First-principles data

1. In (indium metal), (110)-oriented film, about 13 Å thick, with Ta for the outermost In: PW91 density of states within about 0.2 eV of the Fermi energy 1.696 states/eV per atom
2. BiSbSeTe2 (space group Cm): PET-OMat-S (machine-learned potential) ΔEf -0.22 eV/atom
3. TiTaO4 (space group Cmmm): PBEsol calculated VBM–CBM gap 0.00 eV
4. Ga₂AlInAs₂BiSb (space group Pm), neutral Li interstitial (Liᵢ), 32-atom cell, from the pure elements: PBEsol (remark: doubtful) formation energy -0.35 eV
5. ordered In₀.₂₅Ga₀.₇₅Te (space group I422): LDA highest zone-center phonon frequency of the computed cell 224.1 cm-1
6. MgPtO₂(112̄0) (space group R3̄m), 7.4 Å film: WC WF 4.29 eV
7. Ba₂ScTaS₆ (space group R3̄): HSE06 calculated VBM–CBM gap 1.48 eV
8. rock-salt tin(II) selenide(001) (space group Fm3̄m), 8.9 Å film: PBEsol ionization potential (IP) 4.08 eV [experiment: SnSe (orthorhombic (GeS-type, Pnma)): ionisation energy 4.92 eV ((100) face, XPS secondary cut-off)]
9. PtS₂ (platinum disulphide) (space group P3̄m1), 2D sheet, 4 layers: PBE+D3(BJ) electron affinity χ 4.93 eV
10. hexagonal nickel monoselenide(101̄0), 6.3 Å film: LDA avg. NN distance rNN 2.381 angstrom, extent of the slab's atomic coordinates along the surface normal 5.010 angstrom, separation of the closest pair of atoms 2.366 angstrom
11. InGa₅P₃As₃ (space group P31m): PBE Vickers hardness HV from an empirical formula 6.178 GPa, aggregate compressional wave velocity VP 5.055 km s⁻¹, S-wave velocity of the polycrystalline material 2.958 km s⁻¹, ΘD (elastic) 342.8 K
12. layered hexagonal aluminium nitride(0001), 6.3 Å film: PET-OMat-S (machine-learned potential) specific surface energy 0.76 J m-2
13. wurtzite lithium chloride: HSE06+D3(BJ) calculated min. direct gap 7.267 eV [experiment: LiCl (Fm-3m): band gap 9.4 eV]
14. MoPt, (100)-oriented film, about 11 Å thick ({0001} on the underlying hexagonal axes), with Re for the outermost Mo: SCAN WF 5.49 eV
15. HfNbNO₃(100) (space group P2₁), 9.9 Å film: PBEsol electron affinity χ 4.50 eV
16. cubic aluminum monophosphide(110), 9.7 Å film: PBE electron affinity χ 4.67 eV